{"compound": "CrCo₃", "space_group": "No. 139", "system": "(001) plane strained biaxially by -0.5%", "method": "DFT (PBEsol)", "remark": "doubtful", "volume [Å3/atom]": 10.2}
{"compound": "WAlCu", "space_group": "No. 107", "method": "AM05", "volume [Å3/atom]": 13.8}
{"compound": "NbPdSi", "space_group": "No. 62", "system": "(010) plane strained biaxially by +2.4%", "method": "HSE06 hybrid DFT", "volume [Å3/atom]": 15.2}
{"compound": "Ta₄RhFe₃", "space_group": "No. 123", "method": "DFT (PBEsol)", "volume [Å3/atom]": 14.4}
{"compound": "Mg₂ZnSb₂", "space_group": "No. 72", "method": "PET-OMat-S (machine-learned potential)", "volume [Å3/atom]": 24.4}
{"compound": "SrZnO₂", "space_group": "No. 123", "experiment": "SrZnO2 (Pnma): volume = 13.90 Å³/atom (diffraction)", "method": "PET-OMat-S (machine-learned potential)", "volume [Å3/atom]": 14.3}
{"compound": "In2Al3As4Sb", "space_group": "Imm2", "method": "LAK", "volume [Å3/atom]": 27.3}
{"compound": "Zr₄RuPd", "space_group": "No. 123", "method": "DFT (PBEsol)", "volume [Å3/atom]": 18.9}
{"compound": "Nb₂FeIr", "space_group": "No. 123", "method": "MACE-MPA-0 (machine-learned potential)", "volume [Å3/atom]": 15.5}
{"compound": "Ba₂TlNbO₆", "space_group": "No. 148", "method": "r2SCAN meta-GGA", "volume [Å3/atom]": 15.0}
{"compound": "Pt₆GeSi₂", "space_group": "No. 65", "method": "DFT (PBEsol)", "volume [Å3/atom]": 15.7}
{"compound": "C₈H₆N₂O₂S₄", "space_group": "No. 2", "system": "external pressure of 1.5 GPa", "experiment": "C8H6N2O2S4 (P-1) at ambient pressure: volume = 12.81 Å³/atom (298 K, diffraction)", "method": "HSE06+D3", "volume [Å3/atom]": 11.5}
{"compound": "Pd₃Nb₂S₈", "space_group": "No. 164", "method": "rVV10", "volume [Å3/atom]": 24.7}
{"compound": "xenotime-type LuPO₄", "experiment": "volume = 11.40 Å³/atom (diffraction)", "method": "HSE06 hybrid DFT", "volume [Å3/atom]": 11.6}
{"compound": "ErP", "space_group": "No. 225", "system": "(110) plane strained biaxially by +1.2%", "method": "PET-OMat-S (machine-learned potential)", "remark": "not the ground state", "volume [Å3/atom]": 22.5}
{"compound": "HfSn₄S₇Se₃", "space_group": "No. 156", "method": "rev-vdW-DF2", "volume [Å3/atom]": 23.7}